First-principles data

a trigonal Ge$_3$C(11$\bar{2}$0) slab in P3m1 (3.6 Å film) was studied in DFT (PBE), where its E$_{vac}$ − E$_F$ equals 4.32 eV.

Within r2SCAN meta-GGA, a (010)-oriented slab of TaTiSi$_2$ (about 10 Å thick (on the ordered crystal's own axes), with Hf for the outermost Ta) is found to have an E$_{vac}$ − E$_F$ of 3.84 eV.

The (001) surface of TaSTe in F-43m (16.0 Å film) was studied in DFT (PBE), where its E$_{vac}$ − E$_F$ equals 4.65 eV.

Within DFT (PBEsol), a tetragonal barium iron arsenide(101) slab in I4/mmm (11.4 Å film) (remark: doubtful) is found to have an E$_{vac}$ − E$_F$ of 4.19 eV. In the lab, BaFe2As2 (122-type iron arsenide, I4/mmm) shows a work function of 1.8 eV ((001) face, photoemission spectroscopy).

Within r2SCAN meta-GGA, an alpha-LiBi(110) slab (9.4 Å film) is found to have an E$_{vac}$ − E$_F$ of 3.73 eV.

Within DFT-LDA, a monoclinic WTi$_5$C$_6$(100) slab in C2/m (19.2 Å film) is found to have an E$_{vac}$ − E$_F$ of 4.38 eV.

V$_{\mathrm{Ti}}^{0}$ in a sheet of TiSe$_2$ (titanium(IV) selenide) (36-atom cell) was studied in DFT (PBE) (remark: doubtful), where its E$_{vac}$ − E$_F$ equals 5.85 eV.

Within r2SCAN meta-GGA, a (001)-oriented slab of VW$_2$ (about 13 Å thick ({110} on the underlying cubic axes), with Re for the outermost W) is found to have an E$_{vac}$ − E$_F$ of 4.70 eV.

Within DFT (PBEsol), a rhombohedral SrCu$_2$Ga(11$\bar{2}$0) slab in R$\bar{3}$m (8.4 Å film) is found to have an E$_{vac}$ − E$_F$ of 3.61 eV.

a zinc-blende tantalum(IV) carbide(110) slab (11.8 Å film) was studied in DFT-LDA, where its E$_{vac}$ − E$_F$ equals 4.41 eV. When TaC (Fm-3m) is measured, the work function is 4.38 eV.

The (110) surface of WMoN in P2/m (7.4 Å film) was studied in r2SCAN meta-GGA, where its E$_{vac}$ − E$_F$ equals 4.02 eV.

Within DFT (PBE), a (110)-oriented slab of LuAuSn (about 7 Å thick, with Li for the outermost Au) is found to have an E$_{vac}$ − E$_F$ of 3.04 eV.